First-principles data

Cs₂SnF₆ (cesium hexafluorostannate(IV)) (Fm3̄m)
functional: PET-MAD-S 1.6+D3(BJ) (machine-learned potential)
cell volume per atom: 20.8 Å³/atom

Nb₅S₂ (I4/mmm)
functional: vdW-DF-C09
cell volume per atom: 16.7 Å³/atom

body-centered cubic elemental phosphorus
functional: rev-vdW-DF2
calculated energy band gap: 0.00 eV
measured: P (orthorhombic layered black phosphorus, Cmce): band gap = 0.3 eV (electrical measurements)

Hg₃S₂Te (Cm)
functional: PET-OMat-S (machine-learned potential)
total energy with respect to the Imm2-ordered phase: 0.000 meV atom⁻¹

Ti₂SiAsTe₂ (P4̄m2)
functional: RPA@r2SCAN
heat of formation: -0.66 eV/atom

Ni2CrTaO6 (R3)
functional: r²SCAN
heat of formation: -2.15 eV/atom

LaFe₂Sn (P6₃/mmc)
functional: MACE-MPA-0 (machine-learned potential)
elastic constant C44: 20.86 GPa
Hill-averaged Poisson ratio: 0.302
speed of sound (longitudinal, polycrystalline): 3.974 km s⁻¹
S-wave velocity of the polycrystalline material: 2.117 km s⁻¹
elastic-constant Debye temperature TD: 251.5 K

Zr₃AlN (Cmcm), -0.8% biaxial strain in the (010) plane
functional: HSE
cell volume per atom: 17.2 Å³/atom